Simulation summary

- RbCdIrCl6 in P312: PBEsol elastic modulus C44 6.76 GPa, Poisson's ratio (Voigt–Reuss–Hill average) 0.321, longitudinal sound velocity vl (polycrystalline) 2.725 km s⁻¹, vt (polycrystal) 1.398 km s⁻¹, ΘD (elastic) 151.3 K
- AlCdInO4 in R3m: PBEsol directional harmonic mean hole mass ⟨1/mh*⟩⁻¹ 2.437 m_0, arithmetic mean of the Voigt and Reuss shear moduli 37.71 GPa, E_VRH 105.0 GPa, elastic modulus C11 217.4 GPa, elastic modulus C12 121.6 GPa
- Be2Zn3CdSe3STe2 in P1: PET-MAD-S 1.6+D3(BJ) (machine-learned potential) average volume per atom 22.4 A^3/atom
- D019 Fe3Ga in P63/mmc: WC net magnetic moment μ 1.56 μB per atom
- CsCd4P2As in P4/mmm: r2SCAN+D3(BJ) average volume per atom 26.3 A^3/atom
- TaAu in P4/nmm: PBEsol near-Fermi-level density of states (DOS, window half-width ≈ 0.2 eV) 0.768 states/eV per atom, arithmetic mean of the Voigt and Reuss shear moduli 25.23 GPa, E_VRH 72.66 GPa, Poisson's ratio (Voigt–Reuss–Hill average) 0.440, longitudinal sound velocity vl (polycrystalline) 3.590 km s⁻¹, vt (polycrystal) 1.177 km s⁻¹
- CdN6 in C2, at 5 GPa: PBEsol static dielectric constant ε0 14.3
- InGa3Al2N6 in Pmm2: HSE06 theoretical bandgap 2.68 eV
- CaNi2PtAl2 in Cmmm: LDA heat of formation -0.74 eV per atom
- ScHf3N2S2 in P3m1: optB86b-vdW average volume per atom 14.2 A^3/atom
- SbAsP6 in R3: PET-OMAD-S (machine-learned potential) heat of formation 0.08 eV per atom
- ordered Ge0.5Si2.5N4 in F-43m, at 6 GPa: PET-OMAD-S (machine-learned potential) average κL at room temperature 93.45 W/(m K), κl,avg (300 K, no isotope scattering) 101.5 W/(m K)
- CaAgZnSi2 in I-4m2, +3% biaxial strain in the (001) plane: WC theoretical bandgap 0.00 eV
- Cu2ZnSiS4 in Pc, +2.4% biaxial strain in the (100) plane: r2SCAN E_strain 8.582 meV/atom, average in-plane stress (σxx + σyy)/2 (tensile > 0) 3.124 GPa
- CdSbP in C2, under uniaxial strain of +1% in the [100] direction: MACE-MPA-0 (machine-learned potential) wavenumber of the lowest-lying optical phonon at the Brillouin zone centre (negative if imaginary) 36.83 cm-1
- BiSCl in P63mc: PBEsol+D3(BJ) average volume per atom 25.8 A^3/atom; vs expt.: BiSCl (Pnma): volume = 25.79 Å³/atom (diffraction)